Computed values

YSc3In2N6 (space group P3m1), (10-10) biaxial strain, ε = +4.5% by PBEsol → volume 13 Å³/atom
ordered In0.25Ga0.25Al0.5Sb (space group P-42m) by PBEsol → transverse sound velocity vt of the polycrystalline aggregate 2.331 km/s, elastic-constant Debye temperature TD 248.1 K
ZnAlAsO (space group Pca2_1) by PBEsol+D3 → hole effective mass (harmonic mean over directions) 0.621 m_e
ScTiFe4 (space group F-43m) by HSE12s (remark: doubtful) → density of electronic states g(E) within roughly 0.2 eV on either side of the Fermi level 0.223 states/eV per atom, spin polarization around the Fermi energy 1.09 %, largest local spin magnetic moment μ_spin 2.886 μB
NaTlSeTe (space group I212121) by r2SCAN (remark: doubtful) → one-third of the trace of the high-frequency dielectric tensor 6.789, mean long-wavelength refractive index 2.606
Ag, (111) biaxial strain, ε = +1.5% by EAM (force field) → volume 17 Å³/atom; vs observed: unstrained Ag (Fm-3m): volume 17.06 Å³/atom (diffraction)
KTlCu4Nb2S8 (space group Pm) by r²SCANh → theoretical band-gap energy 2.5 eV
CrCdAlF6 (space group P312) by r2SCAN (remark: without LO-TO splitting) → highest optical phonon frequency at Γ 485 cm⁻¹
ordered Cd0.6Zn0.4Se0.4Te0.6 (space group R3m), (0001) biaxial strain, ε = +1.5% by PET-OMat-S (machine-learned potential) → volume 32 Å³/atom
TaRh2 (space group Cmmm), (001) biaxial strain, ε = +1.6% by PET-OMAD-S (machine-learned potential) → min. optical phonon freq. at Γ (imag. as negative) 85.37 cm⁻¹
ordered Ru2Ge0.5Si0.5 (space group P4/mmm) by r²SCAN+rVV10 → formation energy per atom 0.1 eV/atom
BaAgGa3 (space group I4mm) by optB88-vdW → density of electronic states g(E) within roughly 0.2 eV on either side of the Fermi level 0.438 states/eV per atom
ordered Ga0.8Al0.2P0.2As0.8 (space group R3m), (0001) biaxial strain, ε = -0.75% by PBEsol (remark: without LO-TO splitting) → highest optical phonon frequency at Γ 431 cm⁻¹
InGaZnO4 (space group R3m), shear strain of +4.5% between the [0001] and [11-20] directions by evGW0@PBEsol → theoretical smallest valence-to-conduction band gap at the same k-point 3.148 eV; vs observed: unstrained InGaZnO4 (R-3m): band gap 3.27 eV (powder, optical gap)
In2Al5As5Sb2 (space group R3m) by PBEsol (remark: without LO-TO splitting) → highest optical phonon frequency at Γ 369 cm⁻¹
AlBN2 (space group R3m), +3% biaxial strain in the (0001) plane by r2SCAN (remark: without LO-TO splitting) → highest optical phonon frequency at Γ 1022 cm⁻¹
AuCuIn2S4 (space group I-4) by HSE06 → theoretical smallest valence-to-conduction band gap at the same k-point 0.912 eV, hole effective mass (harmonic mean over directions) 0.414 m_e
BaLu2Se3 (space group P-3m1) by optB86b-vdW → formation energy per atom -1.8 eV/atom
TaRhNi4 (space group F-43m), (001) biaxial strain, ε = -0.75% by r2SCAN → volume 12 Å³/atom
Pb2ZnO3 (space group Immm) by HSE06 → theoretical band-gap energy 1.5 eV
AlB2N3 (space group P3m1), +0.5% uniaxial strain along [11-20] by r2SCAN → E_strained − E_unstrained 0.239 meV/atom, longitudinal stress in uniaxial tension (+) or compression (−) 2.478 GPa
PbB2SnO6 (space group R-3), uniaxially strained by +3% along [0001], zero transverse strain by r2SCAN → ε(0) 16
Bi4Se3 (space group R-3m) by rVV10 → min. optical phonon freq. at Γ (imag. as negative) 15.61 cm⁻¹
perovskite Sc3AlN by LAK → density of electronic states g(E) within roughly 0.2 eV on either side of the Fermi level 0.455 states/eV per atom